Computed values

- C15 TaV2: r2SCAN+rVV10 modulus of elasticity in shear (isotropic) 33.3 GPa, tensile modulus (isotropic) 95.0 GPa, effective isotropic Poisson ratio 0.426, C11 274 GPa, C12 182 GPa, C13 182 GPa [experiment: shear modulus 47.8 GPa (10 K, resonant ultrasound spectroscopy), Poisson's ratio 0.375 (300 K, resonant ultrasound spectroscopy); TaV2 (alloy, Im-3m): Young's modulus 143.8 GPa (295 K, resonant ultrasound spectroscopy)]
- KAl3(SO4)2(OH)6 (R-3m): vdW-DF3-opt2 modulus of elasticity in shear (isotropic) 54.4 GPa, tensile modulus (isotropic) 129 GPa, effective isotropic Poisson ratio 0.183, C11 190 GPa, C12 49.6 GPa, C13 29.1 GPa
- rock salt TiN: vdW-DF2 modulus of elasticity in shear (isotropic) 165 GPa, tensile modulus (isotropic) 404 GPa, effective isotropic Poisson ratio 0.226, C11 493 GPa, C12 123 GPa, C13 123 GPa [experiment: shear modulus 192 GPa (cubic), Young's modulus 343 GPa, Poisson's ratio 0.222 (ceramic, hot isostatically pressed at 180 MPa, about 99.3% dense, vibrating discs), C11 625 GPa (cubic), C12 171 GPa (cubic)]
- wolframite-type InNbO4: r2SCAN0 modulus of elasticity in shear (isotropic) 75.2 GPa, tensile modulus (isotropic) 200 GPa, effective isotropic Poisson ratio 0.332, C11 296 GPa, C12 164 GPa, C13 169 GPa
- zircon-type GdVO4: RPBE modulus of elasticity in shear (isotropic) 42.2 GPa, tensile modulus (isotropic) 112 GPa, effective isotropic Poisson ratio 0.324, C11 181 GPa, C12 34.6 GPa, C13 72.8 GPa
- B31 NiSi: PBE+D3 modulus of elasticity in shear (isotropic) 85.6 GPa, tensile modulus (isotropic) 221 GPa, effective isotropic Poisson ratio 0.291, C11 286 GPa, C12 174 GPa, C13 90.0 GPa [experiment: NiSi (Pnma): Young's modulus 132 GPa (average in polycrystalline thin film)]
- beta-LiGaO2: RPBE modulus of elasticity in shear (isotropic) 46.5 GPa, tensile modulus (isotropic) 117 GPa, effective isotropic Poisson ratio 0.252, C11 156 GPa, C12 57.2 GPa, C13 41.1 GPa
- vaesite (NiS2): PBE+U modulus of elasticity in shear (isotropic) 52.8 GPa, tensile modulus (isotropic) 129 GPa, effective isotropic Poisson ratio 0.218, C11 141 GPa, C12 43.4 GPa, C13 43.4 GPa